monoclinic InZnAgSe$_3$ (Cm), (010) surface, 4.1 Å film; HSE06; theoretical direct gap E$_g$,dir: 2.466 eV
tetragonal Sn$_4$CdSe$_5$ (I4/mmm), (110) surface, 11.8 Å film; HSE06; theoretical direct gap E$_g$,dir: 1.213 eV
ThCs$_2$I$_6$, (111) slab, about 14 Å thick (on the ordered crystal's own axes), with Cl for the outermost I; HSE06; theoretical direct gap E$_g$,dir: 4.505 eV
monoclinic Bi$_2$SbGaTe$_6$ (Pm), nanosheet, 2 layers; MS-B86bl (remark: doubtful: the gap is so narrow that the bands may be crossed or inverted); theoretical direct gap E$_g$,dir: 0.320 eV
tetragonal PdCs$_2$I$_2$Cl$_4$ (I4/mmm), (100) surface, 12.1 Å film; r2SCAN; theoretical direct gap E$_g$,dir: 1.008 eV
tetragonal ZnMgS$_2$ (I-42d), (110) surface, 5.9 Å film; HSE06; theoretical direct gap E$_g$,dir: 3.908 eV
rhombohedral ScCsS$_2$ (R3m), (11-20) surface, 5.7 Å film; HSE06; theoretical direct gap E$_g$,dir: 2.783 eV
monoclinic vanadium pentoxide (P2$_1$/c), nanosheet, 2 layers; HSE06+D3(BJ); theoretical direct gap E$_g$,dir: 3.967 eV; hole effective mass m$_h$* harmonically averaged over directions: 5.177 m0 [experiment: bulk V2O5 (Pmmn): smallest direct gap 2.3 eV (powder, diffuse reflectance)]
trigonal NiSrTeO$_6$ (P312), (11-20) surface, 10.0 Å film; HSE06 (remark: doubtful: the cells may be in different spin or electronic states, so their differences needn't come from the stated change); theoretical direct gap E$_g$,dir: 2.071 eV
orthorhombic ZrCuTlSe$_3$ (Cmcm), (110) surface, 3.7 Å film; HISS+SOC; theoretical direct gap E$_g$,dir: 1.215 eV
half-Heusler NiScSb (F-43m), (110) surface, 8.5 Å film; LDA; theoretical direct gap E$_g$,dir: 0.165 eV
Sr2TeBr2 (R-3m); HSE06+D3; theoretical direct gap E$_g$,dir: 4.011 eV